Simulation summary

Compound, Symmetry, Case, Theory, Remark, Ionization potential [eV], observed
SnHf2S6, #12, "2D form, 2 layers", rSCAN, -, 6.95, -
ZrSiO4, -, "thin (110)-oriented layer, about 9 Å thick", r2SCAN, -, 8.19, -
rock-salt MgS, #225, "(110) surface plane, 7.3 Å film", PBE+D3(BJ), -, 5.43, -
Cd2I3Cl, R-3m, "sheet, 2 layers", optB86b-vdW, -, 6.43, -
HfO2, P42/nmc, "(100) surface, 8.9 Å film", PBE, -, 5.28, -
MgZnPI, P3m1, "(11-20) surface, 8.5 Å film", PBE, -, 5.56, -
Mg2CdZnS4, P3m1, "(11-20) surface, 4.0 Å film", PBE, -, 6.45, -
SnO2, #186, "2D form, 1 layer", LDA, -, 8.67, "SnO2 (rutile, P42/mnm): ionisation energy = 8.5 eV"
Au2Sc3CsTe6, #12, "(110) surface plane, 8.0 Å film", LDA, -, 5.06, -
AlSb, -, "(110) surface plane, 15.4 Å film", LDA, -, 4.99, "ionisation energy = 5.15 eV (single crystal, (110) face, photoelectric threshold)"
LiI, Fm-3m, "(110) surface, 4.3 Å film", PBEsol+D3(BJ), -, 5.83, LiI (Fm-3m): ionisation energy = 7.3 eV (photoemission threshold)
alpha-LiAlO2, R-3m, "(11-20) surface, 7.1 Å film", HSE06@PBE, -, 7.01, -
Mo3SeS5, -, 2D form, PW91, doubtful, 6.04, -
K4SeTe, R-3m, "(11-20) surface, 8.3 Å film", PBE, -, 3.75, -
cubic SrF2, Fm-3m, "(110) surface, 4.1 Å film", PBE, -, 6.64, "SrF2 (Fm-3m): ionisation energy = 10.96 eV (printed as work function, counted from valence band top)"
MoS2, -, 2D form, PBEsol, -, 5.94, -
HgSO4, #31, "(100) surface plane, 6.6 Å film", HSEsol, -, 8.66, -
Hg4CdSe5, #119, "(100) surface plane, 6.6 Å film", r²SCAN+D3(BJ), -, 5.57, -
wurtzite GaSb, -, "(10-10) surface plane, 7.5 Å film", LDA, -, 4.68, GaSb (F-43m): ionisation energy = 4.91 eV
hexagonal-diamond Ge, #194, "(10-10) surface plane, 10.4 Å film, hydrogen-capped", r²SCAN+rVV10, -, 4.45, -
Zn5S3Se2, #5, "(100) surface plane, 4.3 Å film", LDA, -, 6.11, -
Al2TeSe, -, "neutral Vac_{Te} in a sheet, 36-atom cell", PBE+D3(BJ), doubtful, 5.39, -
GeSiO4, #65, "(010) surface plane, 6.1 Å film", PBEsol, -, 8.00, -
ZrHfO4, #11, "(010) surface plane, 3.6 Å film", LDA, -, 6.51, -